Calculated properties

At the an estimate of Ce³⁺'s light (PBEsol ΔSCF and a learned potential's force constants) level, Al3 Ca1 Hf1 O12 Sc1 Y2 (space group Ibca) shows an estimated ΔE_Stokes(Ce³⁺) of 0.21 eV and an estimated PL linewidth of each Ce(III) doublet component at T = 300 K of 196 meV.

According to r²SCAN, C16 Ca1 Hf31 N16 (space group Cm) has a magnetization M of 0.0 μB per atom.

According to r²SCAN, C in an interstitial position in B3 Cu3 Mg1 Ni9 Tb2 (space group R-3m) (remark: in a cell of 36 atoms) has a C binding energy (one added atom) of -2.17 eV and a lattice volume expansion due to a single carbon interstitial of 9.3 Å3.

At the r²SCAN level, the (11-20) surface of La2GaAlO6 (space group R-3) shows a specific surface energy of 1.3 J m⁻².